Na2CaZn3As4 [Cm]
functional: HSE06
theoretical electronic band gap: 0.0 eV

Li2CrO4 [R3]
functional: PBE
theoretical electronic band gap: 2.8 eV

arsenic trisulfide [C2]
functional: HSE06
theoretical electronic band gap: 2.1 eV
lab value: As2S3 (amorphous, glass): optical gap 2.39 eV (approximate)

CuGaGeS4 [I-4]
functional: HSEsol
theoretical electronic band gap: 3.0 eV

PdCu4 [P42/m]
functional: r2SCAN
theoretical electronic band gap: 0.0 eV

HfZnPN [R-3m]
functional: r2SCAN
theoretical electronic band gap: 0.4 eV

barium titanium sulfide [R-3m]
functional: HSE06
theoretical electronic band gap: 0.3 eV
lab value: BaTiS3 (hexagonal room-temperature phase, P63cm): band gap 0.3 eV (300 K, scanning tunnelling spectroscopy)

strontium protactinium oxide (SrPa2O6) [P-3m1]
functional: HSE06
theoretical electronic band gap: 5.0 eV

barium yttrium bismuth oxide (Ba2YBiO6) [I4/m]
functional: HSE06
theoretical electronic band gap: 3.8 eV

cadmium aluminum telluride (Cd2Al2Te5) [C2]
functional: r2SCAN
theoretical electronic band gap: 2.0 eV

GaPN2 [I-42d]
functional: HSE06
theoretical electronic band gap: 1.6 eV

OSeZr [P4/nmm]
functional: GW (G₀W₀@r²SCAN)
theoretical electronic band gap: 1.6 eV

magnesium beryllium telluride (MgBeTe2) [I-42d]
functional: HSE06
theoretical electronic band gap: 2.9 eV

sodium gallium hydride (Na2Ga3H11) [Pm]
functional: r2SCAN
theoretical electronic band gap: 5.2 eV

Cd2SiTe4 [I-4]
functional: HSEsol
theoretical electronic band gap: 1.8 eV

skutterudite CoAs3 [Im-3]
functional: HSE06
theoretical electronic band gap: 0.6 eV
lab value: band gap 0.18 eV (skutterudite, polycrystal, hot-pressed, thermal gap from resistivity)

CdCs2GeTe4 [I-42m]
functional: r2SCAN
theoretical electronic band gap: 1.1 eV

cubic perovskite barium metasilicate
functional: HSE06
theoretical electronic band gap: 3.2 eV

Rb2SiF6 [Fm-3m]
functional: an optimally tuned hybrid with spin-orbit coupling
theoretical electronic band gap: 13.4 eV

KLi2PS4 [I-42m]
functional: HSE06
theoretical electronic band gap: 3.6 eV

ordered Ga0.75Al1.25O3 [R3]
functional: HSE06
theoretical electronic band gap: 6.3 eV

RaZrS3 [Pm-3m]
functional: DD-RSH-CAM with spin-orbit coupling
theoretical electronic band gap: 1.4 eV

potassium gold sulfide (KAuS) [Cmcm]
functional: PBE
theoretical electronic band gap: 2.1 eV

vanadium oxide (V3O4) [I4_1md]
functional: r²SCAN+U
theoretical electronic band gap: 0.6 eV

cesium manganese iron selenide (CsMnFe2Se4) [P2]
functional: HSE06
theoretical electronic band gap: 2.3 eV

zircon-type ScPO4 [I41/amd]
functional: PBE
theoretical electronic band gap: 4.5 eV
lab value: optical gap 7.5 eV (powder, exciton peak in VUV luminescence excitation spectrum)

rubidium lanthanum hafnium oxide (RbLaHf2O6) [P4/mmm]
functional: HSE06
theoretical electronic band gap: 5.0 eV

cesium silver copper telluride (CsAgCu2Te2) [P-1]
functional: r²SCAN+rVV10
theoretical electronic band gap: 0.8 eV

cesium palladium antimonide (Cs2PdSb2) [Cmcm]
functional: HSE06
theoretical electronic band gap: 1.2 eV

rubidium scandium molybdenum sulfide (Rb5Sc3Mo2S10) [C2/m]
functional: HSE06
theoretical electronic band gap: 1.8 eV

CdCl2-type NiI2 [R-3m]
functional: HSE06
theoretical electronic band gap: 2.4 eV
lab value: optical gap 1.25 eV

BiCsO8S2 [P-3]
functional: HSE06
theoretical electronic band gap: 6.1 eV